{"compound": "Cu₃In", "space_group": "P6₃/mmc, No. 194", "method": "PET-OMat-S (machine-learned potential)", "cell volume per atom [A^3/atom]": 14.2}
{"compound": "K₂LiSb", "space_group": "F4̄3m, No. 216", "method": "DFT-LDA", "calculated smallest direct gap [eV]": 1.091}
{"compound": "LaRh₂B₂N", "space_group": "I4/mmm, No. 139", "method": "r2SCAN meta-GGA", "theoretical density [g/cm3]": 8.364, "average nearest-neighbor distance [Å]": 1.922, "a-axis length [Å]": 3.904, "lattice parameter c [Å]": 9.910, "Rh-site bond length averaged over the 4 nearest neighbours [Å]": 2.203}
{"compound": "Sc3AlAsS3", "space_group": "Immm", "method": "HSE06 hybrid DFT", "formation energy per atom [eV/atom]": -1.55}
{"compound": "PbHfO₃", "space_group": "R3m, No. 160", "system": "at 15 GPa", "method": "DFT (PBEsol)", "cell volume per atom [A^3/atom]": 13.0, "experiment": "PbHfO3 (Pbam) at ambient pressure: volume = 13.97 Å³/atom (diffraction)"}
{"compound": "Al₅As₂Sb₃", "space_group": "I4̄m2, No. 119", "system": "-1% biaxial strain in the (001) plane", "method": "mBJ", "calculated smallest direct gap [eV]": 1.435}
{"compound": "In₄PAsSb₂", "space_group": "Pmm2, No. 25", "method": "r2SCAN meta-GGA", "remark": "without LO-TO splitting", "maximum zone-center phonon frequency (no LO-TO splitting) [cm-1]": 283}
{"compound": "Hf₂SnSe₆", "space_group": "P3̄m1, No. 164", "system": "+1% biaxial strain in the (0001) plane", "method": "HSE06+D3", "calculated energy gap [eV]": 1.29}
{"compound": "Ti₄Rh", "space_group": "R3̄m, No. 166", "method": "DFT (PBEsol)", "intrinsic resistivity at 300 K [μΩ-cm]": 53.0}
{"compound": "LiIn₂SbTe₂", "space_group": "I4̄m2, No. 119", "system": "-1.5% biaxial strain in the (110) plane", "method": "HSE06 hybrid DFT", "calculated energy gap [eV]": 1.08}
{"compound": "CuSbF₆", "space_group": "R3̄, No. 148", "method": "SevenNet-l3i5 (machine-learned potential)", "frequency of the lowest Γ-point optical mode (negative values denote imaginary frequencies) [cm-1]": 52.38}
{"compound": "CuAgZn₂", "space_group": "Fm3̄m, No. 225", "method": "HSE06 hybrid DFT", "average DOS within approximately ±0.2 eV of the Fermi level [states/eV per atom]": 0.215, "average Fermi velocity [10⁵ m/s]": 15.98, "isotropic shear modulus μ (Hill approximation) [GPa]": 28.84, "Hill-averaged Young's modulus [GPa]": 78.99, "elastic modulus C11 [GPa]": 110.5, "elastic modulus C12 [GPa]": 96.01}
{"compound": "Zr₃SiO₈", "space_group": "I4̄2m, No. 121", "method": "DSH", "calculated energy gap [eV]": 6.77}
{"compound": "Ag₂InGaSeTe₃", "space_group": "P1, No. 1", "system": "at 6 GPa", "method": "M08-SO", "calculated energy gap [eV]": 2.98}
{"compound": "V₄NiGaC₂", "space_group": "P6̄m2, No. 187", "method": "HSE06 hybrid DFT", "elastic modulus C33 [GPa]": 388.6, "elastic modulus C44 [GPa]": 102.2, "Poisson's ratio from the Hill-averaged bulk and shear moduli": 0.283, "polycrystalline P-wave velocity [km/s]": 7.430, "speed of sound (shear waves, polycrystal) [km/s]": 4.090, "elastic Debye temperature θD [K]": 609.1}
{"compound": "WPt3Zn2", "space_group": "P4/mmm", "method": "PET-OMat-S (machine-learned potential)", "bulk modulus B [GPa]": 193}